Calculated properties

| Crystal | Symmetry | System | expt. | Method | Remark | Calculated band gap [eV] |
|---|---|---|---|---|---|---|
| hexagonal hafnium diboride | - | (101̄0) in-plane biaxial strain of +2.25%, no out-of-plane cell relaxation | unstrained HfB2 (P6/mmm): band gap 0 eV (a metal, no gap) | r²SCAN+D3(BJ)+SOC | - | 0.00 |
| zinc-blende SnGe | - | - | - | WC | - | 0.00 |
| GaAlP₂O₈ | C2, #5 | - | - | PBE0 | - | 7.71 |
| Zn2CdGe3As6 | C2 | - | - | optPBE-vdW | - | 0.00 |
| Sr₃STe₂ | I4/mmm, #139 | - | - | DFT-PBEsol | - | 1.54 |
| Zn₄KSb₃ | P4/mmm, #123 | - | - | hybrid DFT (HSE06) | - | 0.00 |
| VY₂AsO₈ | I4̄m2, #119 | - | - | GLLB-SC | - | 5.40 |
| Ba2SrNSb | P4/mmm | on the lattice of Ba2SrNBi | - | optPBE-vdW | - | 0.00 |
| Al₂Pt₃Sc | P4/mmm, #123 | - | - | HISS | - | 0.00 |
| CsPbBr3 | R-3c | +3% biaxial strain in the (0001) plane, other dimensions held | - | hybrid DFT (HSE06) | - | 2.72 |
| AuRhLa₂C | P4/mmm, #123 | - | - | hybrid DFT (HSE06) | - | 0.00 |
| nitrogen (N) | C2/c, #15 | +2% strain along [001], no Poisson relaxation | N2 (Pa-3): optical gap 8.5 eV (film, 6 K, VUV absorption) | HSE06+D3(BJ) | - | 9.59 |
| HgPb₃Se₃Te | R3m, #160 | - | - | HSEsol | - | 0.61 |
| RuB | P-6m2 | -1% biaxial strain in the (10-10) plane | - | AM05 | - | 0.00 |
| Ag₂Mg₂Ba | I4/mmm, #139 | - | - | HSE12s | - | 0.00 |
| GaAgSrCa | F4̄3m, #216 | - | - | MS0 | - | 0.00 |
| InAl3P2As2 | Amm2 | +1.2% uniaxial strain along [100] | - | DFT (r2SCAN) | - | 1.41 |
| V₅ZrC₆ | P4/mmm, #123 | fixed ZrTi₅C₆ cell | - | HSE12 | - | 0.00 |
| LiCuHgSiS4 | I-4 | - | - | hybrid DFT (HSE06) | - | 2.17 |
| Ca₂NaAsO | P4/mmm, #123 | fixed NaCa₂SbO cell | - | hybrid DFT (HSE06) | - | 1.79 |
| AlPtSi | F4̄3m, #216 | - | - | r²SCAN+rVV10 | - | 0.00 |
| Ta4Pt | C2/m | - | - | r²SCAN+SOC | - | 0.00 |
| Sn₂AlAg₃Sr₆ | C2, #5 | +2% strain along [001], no Poisson relaxation | - | DFT (r2SCAN) | - | 0.00 |
| ZnCuAgSc | F4̄3m, #216 | - | - | LAK | - | 0.00 |
| AgBiSeS | P3m1, #156 | fixed YAgSeS cell | - | hybrid DFT (HSE06) | - | 0.82 |
| Al₅As₃Sb₂ | Imm2, #44 | (001) in-plane biaxial strain of +1% | - | DFT (LDA) | - | 0.73 |
| iron tetrafluoride (FeF₄) | Cmmm, #65 | +1.5% strain along [100], no Poisson relaxation | - | DFT (LDA) | not the ground state | 0.00 |
| SnGeO3 | R3m | - | - | rSCAN | - | 0.00 |
| Pb₅GeSe₆ | C2/m, #12 | - | - | SOGGA11-X | - | 2.20 |
| NBrCl | P-1 | +0.8% biaxial strain in the (100) plane | - | ωB97X | - | 8.18 |
| FeSi-type RuGe | - | under uniaxial strain of +1% in the [111] direction | unstrained RuGe (B20 cubic, P213): band gap 0.15 eV (ceramic, electrical resistivity) | GW (G0W0 from HSE06) | doubtful | 0.52 |
| WK₃S₄ | I4̄3m, #217 | - | - | DFT (LDA) | - | 0.00 |